Computed values

L10 PtHg by RPBE -> lattice constant a 3.058 Å, unit-cell parameter c 3.967 Å [observed: a = 2.971, c = 3.825 Å (diffraction)]
orthorhombic gadolinium scandate by r²SCAN+D4 -> lattice constant a 5.737 Å, lattice parameter b 7.922 Å, unit-cell parameter c 5.466 Å [observed: a = 5.745, b = 7.931, c = 5.481 Å (orthorhombic perovskite, Pnma setting, powder X-ray diffraction, on the paper's own axes)]
NH4Cl (space group P-43m) by HSE06+D3 -> lattice constant a 3.808 Å
δ-tantalum nitride by r2SCAN -> lattice constant a 4.396 Å [observed: a = 4.336 Å (δ, NaCl type, 298 K)]
MnP-type iridium monosilicide by optB88-vdW -> lattice constant a 5.549 Å, lattice parameter b 3.405 Å, unit-cell parameter c 6.207 Å [observed: a = 5.546 Å (powder, on the paper's own axes)]
Cs2Hg3S4 (space group Ibam) by vdW-DF2 -> lattice constant a 6.555 Å, lattice parameter b 12.348 Å, unit-cell parameter c 14.791 Å [observed: a = 6.278, b = 11.601, c = 14.431 Å (293 K, diffraction, on the paper's own axes)]
hexagonal yttrium manganite (space group #185) by MS2 -> lattice constant a 6.101 Å, unit-cell parameter c 11.447 Å [observed: a = 6.142, c = 11.416 Å (hexagonal, single crystal, 298 K, after strong-gravity treatment at 400 C, single-crystal X-ray diffraction)]
Ba$_3$Bi$_2$TeO$_9$ (space group #165) by PBEsol -> lattice constant a 6.188 Å, unit-cell parameter c 14.700 Å [observed: a = 6.183, c = 14.864 Å (diffraction)]
rhombohedral Bi2Se3 (space group R-3m) by vdW-DF3-opt2 -> lattice constant a 4.167 Å, unit-cell parameter c 28.677 Å [observed: a = 4.14 Å]
PdSe (space group P42/mbc) by PBE+D3 -> lattice constant a 11.636 Å, unit-cell parameter c 7.003 Å [observed: a = 11.565, c = 6.998 Å (153 K, diffraction)]
YbCd$_6$ (space group #197) by LDA -> lattice constant a 15.168 Å [observed: a = 15.638 Å (diffraction)]
gamma-Ag2WO4 (space group Fd-3m) by vdW-DF-cx -> lattice constant a 9.307 Å [observed: a = 9.335 Å (powder X-ray diffraction)]
thallium arsenic selenide (space group #160) by B3LYP (remark: it relaxed far from the starting structure) -> lattice constant a 10.659 Å, unit-cell parameter c 7.828 Å [observed: a = 9.87, c = 7.094 Å (single crystal)]
Ag6Mo10O33 (space group P-1) by r²SCAN+rVV10 -> lattice constant a 7.500 Å, lattice parameter b 8.068 Å, unit-cell parameter c 11.198 Å, α 83.72 deg, unit-cell angle β 77.23 deg, lattice angle γ 74.56 deg
Na2Ta4O11 (space group R-3c) by HSEsol -> lattice constant a 6.162 Å, unit-cell parameter c 36.500 Å [observed: a = 6.198, c = 36.56 Å (293 K, diffraction)]
La$_5$Si$_3$ (space group #140) by r2SCAN -> lattice constant a 8.035 Å, unit-cell parameter c 14.037 Å [observed: a = 7.976, c = 14.107 Å (diffraction)]
K$_2$CuIn$_3$Se$_6$ (space group #15) by HSE06+D3 (remark: it relaxed far from the starting structure) -> lattice constant a 11.351 Å, lattice parameter b 11.357 Å, unit-cell parameter c 20.954 Å, unit-cell angle β 100.94 deg
Bi$_4$O$_3$(BO$_3$)$_2$ (space group #14) by HSE06 -> lattice constant a 11.167 Å, lattice parameter b 6.672 Å, unit-cell parameter c 11.110 Å, unit-cell angle β 90.67 deg
BaNd$_2$ZnO$_5$ (space group #140) by revPBE+D3 -> lattice constant a 6.766 Å, unit-cell parameter c 11.596 Å [observed: a = 6.775, c = 11.548 Å (diffraction)]
farringtonite magnesium phosphate (space group #14) by optB88-vdW -> lattice constant a 5.112 Å, lattice parameter b 8.254 Å, unit-cell parameter c 8.879 Å, unit-cell angle β 121.10 deg [observed: a = 5.075, b = 8.236, c = 8.831 Å (powder XRD, on the paper's own axes)]
LaAu (space group #62) by LAK -> lattice constant a 7.769 Å, lattice parameter b 5.015 Å, unit-cell parameter c 6.061 Å [observed: a = 7.605 Å (single crystal, 295 K, single-crystal X-ray diffraction, on the paper's own axes)]
C15 LuFe2 (space group Fd-3m) by PBEsol -> lattice constant a 7.004 Å [observed: a = 7.222 Å (C15 Cu2Mg type)]
K$_2$PdSe$_{10}$ (space group #55) by RPBE (remark: it relaxed far from the starting structure) -> lattice constant a 9.734 Å, lattice parameter b 18.388 Å, unit-cell parameter c 11.707 Å
Ni$_2$Mo$_3$O$_8$ (space group #186) by revTPSS -> lattice constant a 5.728 Å, unit-cell parameter c 9.948 Å [observed: a = 5.747, c = 9.863 Å (15 K, neutron powder diffraction)]